B3LYP gives SnSiO4 [Cc] a theoretical band gap of 5.1 eV.
PBE0@PBE gives Si$_{2}$GeO$_{6}$ [C2, #5] (+1.5% [100] uniaxial strain) a theoretical band gap of 7.2 eV.
LDA gives V3MoO6 [R3] (on the lattice of Nb3MoO6) (remark: doubtful) a theoretical band gap of 0.0 eV.
GW (G₀W₀@PBE) predicts that rutile MgF$_{2}$ [P4$_{2}$/mnm, #136] (-0.8% [110] uniaxial strain) has a theoretical band gap of 11.1 eV. In the lab, unstrained MgF2 (P42/mnm) shows a band gap of 12.4 eV (reflectance).
HSE06@PBE gives Ga2AlP3 [P3m1] (-2.4% uniaxial strain along [1-100]) a theoretical band gap of 2.0 eV.
GGA-PBE gives lanthanum lutetium oxide (LaLuO$_{3}$) [C2/m, #12] (-0.75% [010] uniaxial strain) a theoretical band gap of 3.9 eV. In experiments on LaLuO3 (Pnma), the optical gap is 5.6 eV (at an unstated temperature, on a single crystal).
revPBE predicts that ordered Hf$_{0.5}$Ti$_{0.5}$O$_{2}$ [I$\bar{4}$m2, #119] has a theoretical band gap of 2.2 eV. Measurements on Hf0.5Ti0.5O2 (orthorhombic, Pbcn) find an optical gap of 3.42 eV (nanostructure, nanocrystalline sputtered film, allowed indirect transition, optical transmission).
r²SCAN predicts that spinel CdAl$_{2}$S$_{4}$ has a theoretical band gap of 3.0 eV. As measured, CdAl2S4 (tetragonal, I-4) has a band gap of 4.2 eV (approximate).
r²SCAN predicts that ordered Mg$_{0.5}$Cd$_{0.5}$Se$_{0.25}$Te$_{0.75}$ [Cm, #8] has a theoretical band gap of 1.8 eV.
GGA-PBEsol gives ordered Sn$_{0.7}$Si$_{0.3}$ [Imm2, #44] ((001) in-plane biaxial strain of -2%) a theoretical band gap of 0.0 eV.
LDA gives a nanosheet of AgCrP$_{2}$Se$_{6}$ (+2.4% in-plane uniaxial strain perpendicular to the shortest lattice vector) a theoretical band gap of 0.8 eV.
HSE06 gives titanium tungsten oxide (TiWO$_{5}$) [Pmc2$_{1}$, #26] a theoretical band gap of 3.7 eV.
GGA-PBEsol predicts that Hg4ZnSeTe4 [I-4] has a theoretical band gap of 0.0 eV.
GGA-PBE gives ordered Hf$_{0.5}$Ti$_{0.5}$Si$_{0.5}$Ge$_{0.5}$ [Pmm2, #25] (at 6 GPa) a theoretical band gap of 0.0 eV.
GGA-PBEsol predicts that the Ag-Cu-Ni-Sn compound AgCu$_{4}$NiSn$_{2}$ [R3m, #160] (at 2 GPa) has a theoretical band gap of 0.0 eV.
MS2 gives RuWCN [Pmm2] a theoretical band gap of 0.0 eV.